{"compound": "zinc-blende ZnTe", "system": "(110) surface", "method": "r2SCAN+rVV10", "semilocal electron affinity χ = E_vac − E_C [eV]": 3.56, "semilocal ionization energy [eV]": 5.37, "lab value": "ionisation energy 5.76 eV ((110) face); ZnTe (zincblende, F-43m): electron affinity 3.53 eV"}
{"compound": "Al8As7Sb", "space_group": "F-43m", "system": "(110) surface", "method": "r2SCAN+rVV10", "semilocal electron affinity χ = E_vac − E_C [eV]": 4.07, "semilocal ionization energy [eV]": 5.40}
{"compound": "AuSiP", "space_group": "R3m", "system": "(11-20) surface", "method": "r2SCAN+rVV10", "semilocal electron affinity χ = E_vac − E_C [eV]": 4.91, "semilocal ionization energy [eV]": 5.97}
{"compound": "ZnAl2GeN4", "space_group": "I-42m", "system": "(110) surface", "method": "DFT-r2SCAN", "semilocal electron affinity χ = E_vac − E_C [eV]": 3.01, "semilocal ionization energy [eV]": 6.35}
{"compound": "cadmium diphosphate", "space_group": "C2/m", "system": "(110) surface", "method": "DFT-r2SCAN", "semilocal electron affinity χ = E_vac − E_C [eV]": 3.31, "semilocal ionization energy [eV]": 7.05}
{"compound": "inverse spinel diiron nickel tetraoxide", "space_group": "Imma", "system": "(110) surface", "method": "r2SCAN+rVV10", "semilocal electron affinity χ = E_vac − E_C [eV]": 4.72, "semilocal ionization energy [eV]": 5.38}
{"compound": "defect chalcopyrite zinc gallium sulfide", "space_group": "I-4", "system": "(100) surface", "method": "r2SCAN+rVV10", "remark": "about 0.5 eV less on a face of like energy", "semilocal electron affinity χ = E_vac − E_C [eV]": 4.30, "semilocal ionization energy [eV]": 7.34}
{"compound": "orthorhombic beryllium silicon nitride", "system": "(010) surface", "method": "r2SCAN+rVV10", "semilocal electron affinity χ = E_vac − E_C [eV]": 1.35, "semilocal ionization energy [eV]": 7.07}
{"compound": "MgHgZn2Se4", "space_group": "I-42m", "system": "(110) surface", "method": "r2SCAN+rVV10", "semilocal electron affinity χ = E_vac − E_C [eV]": 4.45, "semilocal ionization energy [eV]": 5.99}
{"compound": "γ-copper monoiodide", "space_group": "F-43m", "system": "(100) surface", "method": "r2SCAN+rVV10", "remark": "about 0.4 eV less on a face of like energy", "semilocal electron affinity χ = E_vac − E_C [eV]": 3.52, "semilocal ionization energy [eV]": 5.19, "lab value": "CuI (F-43m): electron affinity 3 eV, ionisation energy 6 eV (photoemission threshold)"}
{"compound": "BaGeS3", "space_group": "P2_1/c", "system": "(100) surface", "method": "r2SCAN+rVV10", "semilocal electron affinity χ = E_vac − E_C [eV]": 2.92, "semilocal ionization energy [eV]": 5.65}
{"compound": "Zn2SnS4", "space_group": "I-4", "system": "(001) surface", "method": "r2SCAN+rVV10", "semilocal electron affinity χ = E_vac − E_C [eV]": 4.20, "semilocal ionization energy [eV]": 6.13}
{"compound": "F6PbZn", "space_group": "R-3", "system": "(01-12) surface", "method": "r2SCAN+rVV10", "semilocal electron affinity χ = E_vac − E_C [eV]": 7.69, "semilocal ionization energy [eV]": 10.23}
{"compound": "Cl3I4Sb3Te", "space_group": "P3m1", "system": "(0001) surface", "method": "r2SCAN+rVV10", "remark": "from the mean of two unlike faces", "semilocal electron affinity χ = E_vac − E_C [eV]": 4.28, "semilocal ionization energy [eV]": 6.11}
{"compound": "Cd5SeTe4", "space_group": "P3m1", "system": "(10-10) surface", "method": "r2SCAN+rVV10", "semilocal electron affinity χ = E_vac − E_C [eV]": 4.65, "semilocal ionization energy [eV]": 5.48}
{"compound": "massicot (plumbous oxide)", "system": "(100) surface", "method": "r2SCAN+rVV10", "semilocal electron affinity χ = E_vac − E_C [eV]": 2.75, "semilocal ionization energy [eV]": 5.10}
{"compound": "CoLi5Mn2Ni2O10", "space_group": "P1", "system": "(2-21) surface", "method": "r2SCAN+U+rVV10", "semilocal electron affinity χ = E_vac − E_C [eV]": 3.57, "semilocal ionization energy [eV]": 5.30}
{"compound": "Cs4IrO4", "space_group": "C2/m", "system": "(20-1) surface", "method": "r2SCAN+rVV10", "semilocal electron affinity χ = E_vac − E_C [eV]": 0.36, "semilocal ionization energy [eV]": 1.36}
{"compound": "TmAgMo2O8", "space_group": "P4/nnc", "system": "(101) surface", "method": "DFT-r2SCAN", "remark": "4f levels left out", "semilocal electron affinity χ = E_vac − E_C [eV]": 5.01, "semilocal ionization energy [eV]": 8.17}
{"compound": "lithium cadmium borate", "space_group": "P-1", "system": "(001) surface", "method": "r2SCAN+rVV10", "semilocal electron affinity χ = E_vac − E_C [eV]": 3.12, "semilocal ionization energy [eV]": 6.21}
{"compound": "AlSiTe", "space_group": "R-3m", "system": "(0001) surface", "method": "r2SCAN+rVV10", "semilocal electron affinity χ = E_vac − E_C [eV]": 3.54, "semilocal ionization energy [eV]": 4.48}
{"compound": "BaNd2NiO5", "space_group": "Immm", "system": "(010) surface", "method": "DFT-r2SCAN", "remark": "about 0.9 eV less on a face of like energy; 4f levels left out", "semilocal electron affinity χ = E_vac − E_C [eV]": 2.80, "semilocal ionization energy [eV]": 4.83}
{"compound": "Ag2HgGeSe2S2", "space_group": "C2", "system": "(100) surface", "method": "r2SCAN+rVV10", "remark": "about 0.3 eV more on a face of like energy", "semilocal electron affinity χ = E_vac − E_C [eV]": 4.75, "semilocal ionization energy [eV]": 5.19}
{"compound": "CdP2Rb4", "space_group": "R-3m", "system": "(0001) surface", "method": "r2SCAN+rVV10", "semilocal electron affinity χ = E_vac − E_C [eV]": 1.43, "semilocal ionization energy [eV]": 2.36}
{"compound": "AlPSeZn", "space_group": "R3m", "system": "(01-18) surface", "method": "r2SCAN+rVV10", "semilocal electron affinity χ = E_vac − E_C [eV]": 3.59, "semilocal ionization energy [eV]": 5.97}
{"compound": "AsSe2", "space_group": "C2/m", "system": "(001) surface", "method": "r2SCAN+rVV10", "semilocal electron affinity χ = E_vac − E_C [eV]": 4.26, "semilocal ionization energy [eV]": 4.88}
{"compound": "RbTaSBr4", "space_group": "C2", "system": "(100) surface", "method": "r2SCAN+rVV10", "semilocal electron affinity χ = E_vac − E_C [eV]": 4.79, "semilocal ionization energy [eV]": 6.97}
{"compound": "Ga2HgSe2", "space_group": "R-3m", "system": "(0001) surface", "method": "r2SCAN+rVV10", "semilocal electron affinity χ = E_vac − E_C [eV]": 4.17, "semilocal ionization energy [eV]": 5.52}
{"compound": "orthorhombic magnesium germanium nitride", "system": "(010) surface", "method": "DFT-r2SCAN", "semilocal electron affinity χ = E_vac − E_C [eV]": 2.59, "semilocal ionization energy [eV]": 5.93}
{"compound": "SrCa3O4", "space_group": "Pm-3m", "system": "(100) surface", "method": "DFT-r2SCAN", "remark": "from the mean of two faces 0.8 eV apart", "semilocal electron affinity χ = E_vac − E_C [eV]": 0.07, "semilocal ionization energy [eV]": 3.98}
{"compound": "BaCs2O7P2", "space_group": "P2_1/c", "system": "(100) surface", "method": "r2SCAN+rVV10", "semilocal electron affinity χ = E_vac − E_C [eV]": 0.07, "semilocal ionization energy [eV]": 5.54}
{"compound": "GeTe4Zr", "space_group": "Cmc2_1", "system": "(010) surface", "method": "r2SCAN+rVV10", "semilocal electron affinity χ = E_vac − E_C [eV]": 4.29, "semilocal ionization energy [eV]": 4.60}